{"formula": "TiW₃Si₂C₆", "sg": "P3m1", "xc": "MACE-MPA-0 (machine-learned potential)", "lowest zone-centre optic mode frequency (negative when imaginary) [cm⁻¹]": -34.06}
{"formula": "TaMn2Ga", "sg": "P4/mmm", "xc": "DFT-LDA", "remark": "without LO-TO splitting", "highest optical phonon frequency at Γ [cm⁻¹]": 295}
{"formula": "FeCo₂Pt₅", "sg": "Cmmm", "xc": "r2SCAN meta-GGA", "electronic DOS in a window of about ±0.4 eV centered on the Fermi energy [states/eV per atom]": 0.698, "near-EF spin polarization [%]": -38.93, "highest spin moment of any atom [μ_B]": 3.418}
{"formula": "SnCd₃Se₄", "sg": "Pmmm", "xc": "DFT (PBEsol)", "V/N [Å^3/atom]": 23}
{"formula": "V₂WSi₆", "sg": "C222", "case": "+1% uniaxial deformation along [001]", "xc": "r2SCAN meta-GGA", "V/N [Å^3/atom]": 13}
{"formula": "Ba₃WN₃", "sg": "Cmcm", "xc": "r2SCAN meta-GGA", "mass per unit volume [g/cm^3]": 6.702, "average nearest-neighbor distance ⟨dNN⟩ [Å]": 2.264, "lattice parameter a [Å]": 9.264, "length of lattice vector b [Å]": 11.46, "lattice constant c [Å]": 5.955, "average distance from the W site to its 3 nearest neighbors [Å]": 1.880}
{"formula": "TiFeNiZn", "sg": "F-43m", "xc": "PET-OMat-S (machine-learned potential)", "remark": "without LO-TO splitting", "highest optical phonon frequency at Γ [cm⁻¹]": 253}
{"formula": "MnCu₃", "sg": "Pm3̄m", "xc": "DFT (PBEsol)", "remark": "not the ground state", "lowest zone-centre optic mode frequency (negative when imaginary) [cm⁻¹]": 164.5}
{"formula": "TiMo2Se6", "sg": "P3m1", "case": "+3.6% shear strain between [1-100] and [11-20]", "xc": "HSE06+D3(BJ)", "computed band gap [eV]": 0.0}
{"formula": "Lu₃ScSb₄", "sg": "Pm3̄m", "case": "+3% uniaxial deformation along [111]", "xc": "rMS-RPBEl", "optical reflectivity at a wavelength of 589 nm [%]": 44.53, "589 nm refractive index": 3.723, "imaginary part of the refractive index at 589 nm": 2.131, "193 nm refractive index": 1.475, "imaginary part of the refractive index at 193 nm": 2.047}
{"formula": "NbCo₂Ge", "sg": "Fm3̄m", "xc": "SCAN", "electronic DOS in a window of about ±0.2 eV centered on the Fermi energy [states/eV per atom]": 0.315, "Fermi-surface average of vF [10⁵ m/s]": 4.448, "near-EF spin polarization [%]": 81.21, "highest spin moment of any atom [μ_B]": 1.421}
{"formula": "SnSeO₅", "sg": "C2/c", "xc": "r2SCAN meta-GGA", "electron effective mass m* [m_e]": 0.45}
{"formula": "NaS₂TaO₇", "sg": "Cmcm", "xc": "G0W0+BSE", "binding energy of the first direct exciton [eV]": 0.981, "lowest bright exciton energy [eV]": 3.787, "optical reflectivity at a wavelength of 589 nm [%]": 10.26, "589 nm refractive index": 1.943}
{"formula": "Sn₂ZrS₃Te₃", "sg": "P3m1", "xc": "rev-vdW-DF2", "V/N [Å^3/atom]": 27}
{"formula": "Mg₂CoCuO₆", "sg": "R3", "case": "at the lattice parameters of Mg₂IrCuO₆", "xc": "DFT (PBEsol)", "net magnetic moment μ [μB/atom]": 0.2}
{"formula": "Sn5S2Se3", "sg": "I4/mmm", "case": "on the lattice of Ge5S2Se3", "xc": "HSE06 hybrid DFT", "computed band gap [eV]": 0.0}
{"formula": "Li₂TlNbO₄", "sg": "I4̄2m", "xc": "MS-PBEl", "electron effective mass m* [m_e]": 0.60}
{"formula": "SrCaSnP₂", "sg": "Cmc2₁", "xc": "HSE06 hybrid DFT", "computed direct gap Eg,dir [eV]": 1.198}
{"formula": "Mg₅CuNi₂O₈", "sg": "P4/mmm", "xc": "DFT (PBEsol)", "remark": "doubtful", "modulus of rigidity (Hill average) [GPa]": 102.0, "Young's modulus (Voigt–Reuss–Hill average) [GPa]": 255.7, "elastic stiffness c11 [GPa]": 311.7, "elastic stiffness c12 [GPa]": 120.3, "elastic stiffness c13 [GPa]": 105.0, "elastic stiffness c33 [GPa]": 277.1}
{"formula": "ScSe₂", "sg": "C2/m", "xc": "PET-MAD-S 1.6 (machine-learned potential)", "V/N [Å^3/atom]": 25}
{"formula": "MoInO₄", "sg": "Cmmm", "xc": "PBEsol+SOC", "net magnetic moment μ [μB/atom]": 0.2}
{"formula": "V₂Cr₃", "sg": "I4/mmm", "xc": "MS-B86bl", "remark": "doubtful: it includes the strain energy of another functional's geometry", "E_form [eV/atom]": 0.0}
{"formula": "TiAgGa", "sg": "P6₃/mmc", "xc": "DFT (PBEsol)", "electronic DOS in a window of about ±0.2 eV centered on the Fermi energy [states/eV per atom]": 0.886, "modulus of rigidity (Hill average) [GPa]": 57.27, "Young's modulus (Voigt–Reuss–Hill average) [GPa]": 149.3, "elastic stiffness c11 [GPa]": 232.1, "elastic stiffness c12 [GPa]": 105.9, "elastic stiffness c13 [GPa]": 75.80}
{"formula": "titanium monoxide (TiO)", "sg": "P6̄2m", "case": "(0001) in-plane biaxial strain of +1.5%", "xc": "DFT (PBEsol)", "V/N [Å^3/atom]": 10, "experiment": "unstrained TiO (Fm-3m): volume = 9.89 Å³/atom (diffraction)"}
{"formula": "BaZrPbO5", "sg": "C2/c", "xc": "r2SCAN meta-GGA", "average distance from the Pb site to its 4 nearest neighbors [Å]": 2.066}
{"formula": "Co₅In₂Ni", "sg": "R3m", "xc": "DFT (PBEsol)", "V/N [Å^3/atom]": 13}
{"formula": "Ti₅Al₂C₃ MAX phase", "xc": "r2SCAN meta-GGA", "lattice parameter a [Å]": 3.064, "lattice constant c [Å]": 48.52, "mass per unit volume [g/cm^3]": 4.160, "average nearest-neighbor distance ⟨dNN⟩ [Å]": 2.256, "shortest C nearest-neighbour distance [Å]": 2.070, "distance from carbon to the furthest atom in its first coordination sphere [Å]": 2.192, "experiment": "a = 3.064, c = 48.23 Å (powder, X-ray diffraction)"}
{"formula": "Fe2Mn3Pt", "sg": "P-3m1", "case": "-2.4% biaxial strain in the (0001) plane", "xc": "DFT (PBEsol)", "net magnetic moment μ [μB/atom]": 1.8}
{"formula": "Y₂ZrC₃", "sg": "P3̄m1", "xc": "mBEEF", "computed band gap [eV]": 0.0}
{"formula": "C₂₂H₁₂N₂O₂S", "sg": "P1̄", "case": "at a pressure of 1 GPa", "xc": "rVV10", "lattice parameter a [Å]": 6.900, "length of lattice vector b [Å]": 10.35, "lattice constant c [Å]": 10.48, "mass per unit volume [g/cm^3]": 1.678, "average nearest-neighbor distance ⟨dNN⟩ [Å]": 1.206, "shortest H nearest-neighbour distance [Å]": 1.081, "experiment": "C22H12N2O2S (P-1): a = 7.175, b = 10.612, c = 10.682 Å (173.1 K, X-ray diffraction, on the paper's own axes)"}
{"formula": "Y₂CoNi₄Sn₃", "sg": "P4̄m2", "xc": "rMGGAC", "electronic DOS in a window of about ±0.2 eV centered on the Fermi energy [states/eV per atom]": 0.699, "near-EF spin polarization [%]": -2.40, "highest spin moment of any atom [μ_B]": 1.958}
{"formula": "ordered Zr₀.₅Ti₀.₅Te₂", "sg": "P2/m", "case": "(100) in-plane biaxial strain of +2.4%", "xc": "r2SCAN+rVV10", "computed band gap [eV]": 0.0}